Q: What does DFT-LDA give for the (100) surface of ZrTiO4 (C2/m) (18.2 Å film)?
A: The VBM depth below vacuum is 7.67 eV.

Q: What does GGA-PBEsol give for the (001) surface of MnP-type VAs (Pnma) (9.4 Å film) (remark: doubtful: it includes the strain energy of another functional's geometry)?
A: The surface formation energy is 1.99 J/m².

Q: What does GGA-PBEsol give for a 2D sheet of PtSe2?
A: The lattice parameter a is 3.701 angstrom and the height difference Δz between the highest and lowest atoms is 2.592 angstrom.

Task: estimate the DFT-LDA result for the (0001) surface plane of delta-Ni2Al3 (film 9.8 angstroms in thickness).
Answer: surface formation energy 1.91 J/m²

Task: estimate the GGA-PBEsol result for a 2D sheet of SiGe3H (Cl-terminated in place of the outermost H).
Answer: VBM depth below vacuum 5.79 eV

Task: estimate the GGA-PBEsol result for the Sb_Te defect (next to 1 Mg and 3 Zn) in ordered Mg0.25Zn0.75Te (No. 38) (6.25% Sb doping, -0.75% biaxial strain in the (001) plane).
Answer: calculated largest energy gap near the Fermi level 1.018 eV and calculated energy separation between the highest filled and lowest empty states 0.000 eV
As measured, undoped Mg0.25Zn0.75Te (alloy, F-43m) has a band gap of 2.4 eV (UV-vis-NIR transmittance).

Q: What does r²SCAN give for the (110) surface plane of TaRu2Al (No. 123) (film 4.4 angstroms in thickness)?
A: The workfunction is 4.66 eV.

Q: What does GGA-PBEsol give for BaFeNiAl9 (No. 187)?
A: The ΔE_f is -0.39 eV/atom.

Q: What does optB88-vdW give for a neutral Al interstitial in GaAl3N4 (P3m1) (32-atom cell, from the pure elements) (remark: doubtful: it includes the strain energy of another functional's geometry)?
A: The defect formation enthalpy ΔH_f is 8.15 eV.

Task: estimate the GGA-PBEsol result for Sn3Si (P-4m2).
Answer: (ρλ)_c 8.925 10⁻¹⁶ Ω m²

Q: What does PBE0@PBE give for a 2D sheet of CdI2-type HfSe2 (N = 3 layers)?
A: The electron affinity χ is 4.44 eV.

Task: estimate the GGA-PBE result for RuRh (R-3m).
Answer: atomic volume 14.1 A^3/atom